With PET-OMat-S (machine-learned potential), we obtain for BaSb2O6 [P-31m] a direction-averaged lattice contribution to the thermal conductivity at room temperature of 6.946 W/m-K, a lattice contribution to the thermal conductivity normal to the c axis at room temperature of 8.555 W/m-K, a c-axis component of the lattice thermal conductivity tensor at room temperature of 3.728 W/m-K and an average κL at room temperature (isotopically pure) of 6.992 W/m-K.

With PET-OMat-S+D3(BJ) (machine-learned potential), we obtain for half-Heusler ZnLiAs [F-43m, No. 216] a direction-averaged lattice contribution to the thermal conductivity at room temperature of 8.076 W/m-K and an average κL at room temperature (isotopically pure) of 8.275 W/m-K.

Calculations on KF [Fm-3m] with r²SCAN+rVV10 yield a volume per atom of 18.4 Å³ per atom. When it is measured, the volume is 19.11 Å³/atom (diffraction).

Calculations on ZrSiC2 [P3m1] with WC yield a volume per atom of 13.4 Å³ per atom.